Computed values

When NaNbO3 (R3c) is measured, the volume is 11.93 Å³/atom (84 K, diffraction). According to PBE, NaNbO3 (R3c) has an average volume per atom of 12.3 Å³/atom. According to LDA, Hg3S2Se (P3m1) (under an applied pressure of 6 GPa) has an average volume per atom of 23.8 Å³/atom. According to MEAM (force field), Mn2Fe3Ni7 (Fmmm) has an average volume per atom of 11.5 Å³/atom. At the PBE level, Sc2InAl3N6 (Amm2) ((001) plane strained biaxially by -1%) shows an average volume per atom of 10.3 Å³/atom. At the PBE level, GaSc3O6 (Cm) shows an average volume per atom of 11.9 Å³/atom. According to SevenNet-0 (machine-learned potential), Pb2HfSnO6 (P4/mmm) has an average volume per atom of 14.2 Å³/atom. According to PBEsol, LiCuI2 (P4/mmm) has an average volume per atom of 23.3 Å³/atom. In the lab, SrZrO3 (Pnma) shows a volume of 13.79 Å³/atom (diffraction). According to PET-OMAD-S (machine-learned potential), SrZrO3 (Amm2) has an average volume per atom of 14.1 Å³/atom. At the PET-OMAD-S (machine-learned potential) level, ScInAl2O6 (R3) (-3% biaxial strain in the (0001) plane) shows an average volume per atom of 9.6 Å³/atom. At the PBE level, LuBiAl2O6 (P4/mmm) shows an average volume per atom of 10.4 Å³/atom. At the GFN1-xTB (tight binding) level, ordered Ga0.5Al0.5As0.5P0.5 (Pm) shows an average volume per atom of 22.2 Å³/atom. When TiRu (Pm-3m) is measured, the volume is 14.42 Å³/atom (diffraction). According to PBE, B2 TiRu (Pm-3m) has an average volume per atom of 14.6 Å³/atom. In the lab, BP (F-43m) shows a volume of 11.77 Å³/atom (diffraction). According to PBE+D3(BJ), zinc-blende BP (F-43m) has an average volume per atom of 11.4 Å³/atom. In the lab, Ti3Ga (P63/mmc) shows a volume of 16.54 Å³/atom (diffraction). At the PET-OMat-S (machine-learned potential) level, Ti3Ga (I4/mmm) shows an average volume per atom of 16.4 Å³/atom. According to PBEsol, InAlN2 (P3m1) (+0.8% biaxial strain in the (0001) plane) has an average volume per atom of 13.0 Å³/atom. Measurements on InP (F-43m) find a volume of 25.03 Å³/atom (diffraction). At the PBE level, wurtzite InP (P63mc) shows an average volume per atom of 26.3 Å³/atom.